Formula	Symmetry	Case	Functional	Remark	Highest-frequency Γ mode without LO–TO splitting [1/cm]	measured
rhombohedral SrIrZnGa	R3m, rhombohedral	-	PET-OMat-S (machine-learned potential)	without LO-TO splitting	215	-
tetragonal ZrIn3	I4/mmm, tetragonal	(001) biaxial strain, ε∥ = +2.4%, ε⊥ = 0	HSEsol	without LO-TO splitting	170	-
tetragonal NaCuC2	P4/mmm, tetragonal	-	PET-MAD-S 1.6 (machine-learned potential)	without LO-TO splitting	1960	-
hexagonal AuIn	P63/mmc, hexagonal	-	HSEsol+SOC	without LO-TO splitting	175	-
rhombohedral H3SBr	R3m, rhombohedral	uniaxial [1-100] strain of +3%, laterally clamped	optB88-vdW	without LO-TO splitting	2179	-
tetragonal AlLa2Y	I-4m2, tetragonal	-	PBEsol	without LO-TO splitting	183	-
Ca2RhCuN	P4/mmm	-	PBEsol	without LO-TO splitting	827	-
trigonal CaMgPd2Ge2	P-3m1, trigonal	-	GAM	without LO-TO splitting	274	-
trigonal NbTi3Sb2P2	P3m1, trigonal	under uniaxial strain of -1.5% in the [0001] direction	r²SCAN	without LO-TO splitting	414	-
hexagonal ZnTe	P63mc, hexagonal	+2% (11-20) biaxial strain	PBEsol	without LO-TO splitting	177	unstrained ZnTe (zinc blende, F-43m): highest zone-centre phonon 177 cm⁻¹ (single crystal, 300 K, off-resonance Raman)
Sc2N	P63mc	-	HSE06	without LO-TO splitting	464	-
orthorhombic Sn2CP4	Aea2, orthorhombic	-	PET-OMat-S (machine-learned potential)	without LO-TO splitting	1283	-